DFT results

Formula & Symmetry & Case & Method & Result & lab value \\
\hline
V$_{13}$Cu$_{3}$ & #123 & - & MACE-MPA-0 (machine-learned potential) & C$_{44}$ 64.33 GPa; Poisson's ratio (Voigt–Reuss–Hill average) 0.353; isotropic aggregate V$_{P}$ 5.817 km/s; polycrystalline shear wave velocity 2.775 km/s; Debye temperature Θ$_{D}$ from the average sound velocity 395.2 K & - \\
RuCoSi4 & R-3m & - & PET-OMat-S (machine-learned potential) & C$_{44}$ 67.80 GPa; Poisson's ratio (Voigt–Reuss–Hill average) 0.371; isotropic aggregate V$_{P}$ 6.377 km/s; polycrystalline shear wave velocity 2.884 km/s; Debye temperature Θ$_{D}$ from the average sound velocity 401.3 K & - \\
HfN & #225 & lattice fixed to that of TiN & DFT (PBEsol) & C$_{44}$ 145.5 GPa; Poisson's ratio (Voigt–Reuss–Hill average) 0.312; isotropic aggregate V$_{P}$ 7.633 km/s; polycrystalline shear wave velocity 3.988 km/s; Debye temperature Θ$_{D}$ from the average sound velocity 631.6 K & unstrained HfN (B1, Fm-3m): Debye temperature 421 K (calorimetric, computed per mole of metal atoms, not per mole of all atoms, low-temperature specific heat); unstrained HfN (cubic, Fm-3m): Poisson's ratio 0.25 \\
Mg5S2Se2Te & R3m & - & PET-OMat-S+D3(BJ) (machine-learned potential) & C$_{44}$ 13.19 GPa & - \\
Ca₂LaRuO₆ & #148 & - & SevenNet-l3i5 (machine-learned potential) & C$_{44}$ 46.13 GPa; Poisson's ratio (Voigt–Reuss–Hill average) 0.306; isotropic aggregate V$_{P}$ 6.238 km/s; polycrystalline shear wave velocity 3.299 km/s; Debye temperature Θ$_{D}$ from the average sound velocity 451.2 K & - \\
HgZnSTe & #160 & - & Stillinger-Weber (force field) & C$_{44}$ 20.50 GPa & - \\
ordered Sn$_{0.5}$Ge$_{0.5}$S & #166 & - & SevenNet-l3i5 (machine-learned potential) & C$_{44}$ 43.84 GPa & - \\
SnZrS$_{2}$Se$_{2}$ & #164 & - & PET-OMat-S+D3(BJ) (machine-learned potential) & C$_{44}$ 13.94 GPa & - \\
alpha-cristobalite-like CO$_{2}$ & - & - & r2SCAN meta-GGA & C$_{44}$ 208.5 GPa; Poisson's ratio (Voigt–Reuss–Hill average) 0.117; isotropic aggregate V$_{P}$ 10.28 km/s; polycrystalline shear wave velocity 6.769 km/s; Debye temperature Θ$_{D}$ from the average sound velocity 1128 K & CO2 (Pa-3): Poisson's ratio 0.26 (80 K), longitudinal speed of sound 2.9 km/s (80 K, sound velocity measurement by Yamashita and Kato), transverse speed of sound 1.65 km/s (80 K, sound velocity measurement by Yamashita and Kato); CO2 (solid, Pa-3): Debye temperature 140 K (calorimetric, from low-temperature heat capacity) \\
Li3Ge & Fm-3m & - & DFT (PBEsol) & C$_{44}$ 46.12 GPa; Poisson's ratio (Voigt–Reuss–Hill average) 0.205 & - \\
WNbC & #160 & - & PET-MAD-S 1.6 (machine-learned potential) & C$_{44}$ 50.30 GPa; Poisson's ratio (Voigt–Reuss–Hill average) 0.357; isotropic aggregate V$_{P}$ 5.499 km/s; polycrystalline shear wave velocity 2.591 km/s; Debye temperature Θ$_{D}$ from the average sound velocity 367.5 K & - \\
K$_{2}$AgBr$_{3}$ & #164 & - & PET-MAD-S 1.6 (machine-learned potential) & C$_{44}$ 12.20 GPa; Poisson's ratio (Voigt–Reuss–Hill average) 0.349; isotropic aggregate V$_{P}$ 2.921 km/s; polycrystalline shear wave velocity 1.408 km/s; Debye temperature Θ$_{D}$ from the average sound velocity 149.6 K & - \\
Co$_{6}$Ag & #164 & - & PET-OMat-S (machine-learned potential) & C$_{44}$ 49.36 GPa; Poisson's ratio (Voigt–Reuss–Hill average) 0.320; isotropic aggregate V$_{P}$ 5.290 km/s; polycrystalline shear wave velocity 2.723 km/s; Debye temperature Θ$_{D}$ from the average sound velocity 397.4 K & - \\
TaVC2 & P4/mmm & - & PET-OMAD-S (machine-learned potential) & C$_{44}$ 123.4 GPa & - \\
ordered Hf$_{0.5}$Zr$_{0.5}$N & #129 & - & MACE-MPA-0 (machine-learned potential) & C$_{44}$ 103.5 GPa; Poisson's ratio (Voigt–Reuss–Hill average) 0.292; isotropic aggregate V$_{P}$ 6.478 km/s; polycrystalline shear wave velocity 3.512 km/s; Debye temperature Θ$_{D}$ from the average sound velocity 510.2 K & - \\
KNaBi$_{2}$O$_{6}$ & #146 & - & SevenNet-0 (machine-learned potential) & C$_{44}$ 15.00 GPa; Poisson's ratio (Voigt–Reuss–Hill average) 0.306; isotropic aggregate V$_{P}$ 3.683 km/s; polycrystalline shear wave velocity 1.947 km/s; Debye temperature Θ$_{D}$ from the average sound velocity 254.1 K & - \\
MgCdGe$_{2}$O$_{6}$ & #146 & - & PET-MAD-S 1.6 (machine-learned potential) & C$_{44}$ 59.05 GPa & - \\
ordered InTe$_{0.5}$Se$_{0.5}$ & #160 & - & PBE+D3(BJ) & C$_{44}$ 10.17 GPa; Poisson's ratio (Voigt–Reuss–Hill average) 0.275 & - \\
MgCu$_{4}$O$_{5}$ & #160 & - & MACE-MPA-0 (machine-learned potential) & C$_{44}$ 13.65 GPa & - \\
MgZnO2 & I-42d & - & rigid-ion Morse (force field) & C$_{44}$ 63.28 GPa & - \\
ZrSiSe & #129 & lattice fixed to that of ZrSiS & DFT (PBEsol) & C$_{44}$ 111.2 GPa; Poisson's ratio (Voigt–Reuss–Hill average) 0.242; isotropic aggregate V$_{P}$ 6.988 km/s; polycrystalline shear wave velocity 4.078 km/s; Debye temperature Θ$_{D}$ from the average sound velocity 528.1 K & - \\
TlInBi$_{2}$ & #123 & - & SevenNet-0 (machine-learned potential) & C$_{44}$ 3.07 GPa & - \\
L12 TiCo$_{3}$ & - & - & DFT (PBEsol) & C$_{44}$ 136.1 GPa & - \\
face-centered cubic Ru & - & - & DFT (PBEsol) & C$_{44}$ 268.1 GPa; Poisson's ratio (Voigt–Reuss–Hill average) 0.256; isotropic aggregate V$_{P}$ 7.006 km/s; polycrystalline shear wave velocity 4.010 km/s; Debye temperature Θ$_{D}$ from the average sound velocity 556.8 K & Ru (A3, P63/mmc): Debye temperature 580 K; Ru (P63/mmc): longitudinal speed of sound 6.75 km/s (single crystal); Ru (hcp, P63/mmc): Poisson's ratio 0.251, transverse speed of sound 3740 m/s, or 3.74 km/s \\